We ran DFT-PBEsol on LiNbO3-type ZnSnO3 (+1% biaxial strain in the (11-20) plane) (remark: without LO-TO splitting) and found that its highest optical phonon frequency at Γ is 658 cm^-1.

We ran TASK on Cu2MnSiSe4 (I-42m, #121) and found that its net magnetic moment μ is 0.62 μ_B/atom.

When TaP (P-62m, #189) is calculated with PET-OMat-S (machine-learned potential) (remark: without LO-TO splitting), the highest optical phonon frequency at Γ is 404 cm^-1. Measurements on TaP (I41md) find a highest zone-centre phonon of 411 cm⁻¹ (single crystal, Raman at room temperature).

We ran DFT-r2SCAN on BeAg2SnTe4 (I-42m) (+0.75% shear strain between [100] and [001]) and found that its minimum optical phonon frequency ω_min at the Γ point (imaginary modes negative) is 37.97 cm^-1.

When ordered PbS0.25Se0.75 (R-3m, #166) is calculated with DFT-r2SCAN, the minimum optical phonon frequency ω_min at the Γ point (imaginary modes negative) is 27.51 cm^-1.

When Ag7P (Fm-3m, #225) is calculated with PET-MAD-S 1.6 (machine-learned potential), the G_VRH is 26.27 GPa, the E_VRH is 71.61 GPa, the elastic stiffness c11 is 105.7 GPa, the elastic stiffness c12 is 77.67 GPa, the elastic stiffness c44 is 39.98 GPa and the Poisson's ratio νH in the Hill approximation is 0.363.

When Al4NAs3 (Amm2) is calculated with optB86b-vdW (remark: doubtful: the average over energy may be far from the value at the Fermi level itself, and can even change the other way), the density of states N(E) averaged over approximately EF ± 0.2 eV is 0.111 states/eV per atom.

We ran DFT-HSE06 on TaNiCu4 (F-43m) and found that its B0 is 179 GPa.

When ReIr3 (P6_3/mmc, #194) is calculated with DFT-r2SCAN, the volume per atom is 14.2 Å^3/atom.

We ran EAM (force field) on TaTiW (Imma, #74) and found that its B0 is 185 GPa.

We ran DFT-r2SCAN on ordered In0.2Ga0.4Al0.4P (I-4m2, #119) and found that its CBM effective mass is 0.31 m₀.

When ordered In0.2Al0.8Sb (Imm2, #44) is calculated with DFT (LDA), the theoretical smallest direct gap is 1.085 eV.